Computed values

Crystal  Symmetry  Case  observed  Method  Remark  Result
LiCrNbO₄  Imma, orthorhombic  -  -  optB88-vdW  -  net magnetic moment 0.35 μB/atom
wurtzite AlN  -  -  AlN (F-43m): highest zone-centre phonon = 646 cm⁻¹ (film, infrared spectroscopic ellipsometry)  r2SCAN+D3(BJ)-ATM  without LO-TO splitting  highest zone-center phonon frequency 745 cm-1
In4Ga3P2As5  R3m  -  -  MACE-MPA-0 (machine-learned potential)  -  formation energy -0.25 eV/atom
MoSTe  R3m  -  -  LDA  -  volume 20.0 Å³/atom
ordered Sn₀.₅Ge₀.₂₅Si₀.₂₅  Pmm2, orthorhombic  -1% equibiaxial strain in (001)  -  LDA  without LO-TO splitting  highest zone-center phonon frequency 349 cm-1
Cs2LiVO4  Cmc21  -1% biaxial strain in the (001) plane  -  PBE+U  -  mean electron effective mass 3.76 m_e
Hf₈O₁₃  R3̄, rhombohedral  -0.8% equibiaxial strain in (101̄0)  -  PBE  doubtful  mean electron effective mass 0.64 m_e
EuPb₃  P4/mmm, tetragonal  shear strain of +1.8% between the [110] and [001] directions  -  PBEsol  -  net magnetic moment 0.00 μB/atom
VN  P4/nmm, tetragonal  -  VN (NaCl type, Fm-3m): band gap = 0 eV (a metal, no gap)  RPBE  -  calculated band gap 0.00 eV
AsTaF8  Cmmm  at 1.5 GPa  -  HSE06@PBE  -  calculated smallest direct gap 4.425 eV
tetragonal PbTiO₃  -  +3% axial strain along [100] at fixed cross-section  -  PBE  -  energy relative to the unstrained cell 6.136 meV/atom; uniaxial stress, positive in tension 4.618 GPa
LaAlO3  P3m1  -  LaAlO3 (perovskite): band gap = 5.6 eV (d-state bandgap)  GW (G0W0@PBE)  -  calculated band gap 3.54 eV
ScInGa2Al2N6  Cm  -  -  LDA  -  calculated band gap 2.04 eV
CoCl₂  -  sheet, uniaxial strain of +1% parallel to the shortest primitive vector  -  SevenNet-0 (machine-learned potential)  -  energy relative to the unstrained cell 0.406 meV/atom; uniaxial stress, positive in tension 0.360 N/m
Zr2CoAg  Amm2  -1.5% biaxial strain in the (010) plane  -  PBE  -  density of states within about 0.2 eV of the Fermi level 0.928 states/eV per atom; mean Fermi velocity 2.217 10⁵ m/s; energy relative to the unstrained cell 4.049 meV/atom; mean in-plane stress, positive in tension -1.855 GPa
MgSn2O3  -  sheet, +4% uniaxial strain along a shortest lattice vector, other dimensions held  -  LDA  -  calculated smallest direct gap 2.387 eV
HfNb₄C₅  R3̄m, rhombohedral  -  -  PET-OMat-S (machine-learned potential)  -  formation energy -0.63 eV/atom
NiTi₂  Fm3̄m, cubic  with the lattice vectors of NiCu₂  -  PBEsol  -  net magnetic moment 0.00 μB/atom
GeTiO4  Cmmm  -  -  PBEsol  -  calculated band gap 1.21 eV
Hf₂Zr₃NbN₆  P3m1, trigonal  shear strain of +1.2% between the [11̄00] and [0001] directions  -  PET-OMat-S (machine-learned potential)  -  energy relative to the unstrained cell 0.579 meV/atom; shear stress 1.330 GPa
Y₁₀MnCd₃  P6₃/mmc, hexagonal  -  -  PBE  -  formation energy -0.15 eV/atom
Zr₅C₂N₃  C2/m, monoclinic  -  -  r²SCAN  -  volume 12.5 Å³/atom
layered perovskite Sr₂RuO₄  -  shear strain of +1.5% between the [100] and [001] directions  -  PBE  -  density of states within about 0.2 eV of the Fermi level 0.508 states/eV per atom; spin polarisation near the Fermi level 9.52 %; largest spin moment on one atom 0.192 μB; energy relative to the unstrained cell 0.606 meV/atom; shear stress 0.926 GPa
Ni₃Sn₂Sb₂  C2/m, monoclinic  -0.5% strain applied along the [001] axis  -  PBE  -  longest distance from Sb to its first shell of neighbours 2.729 Å; mean transverse strain 0.160 %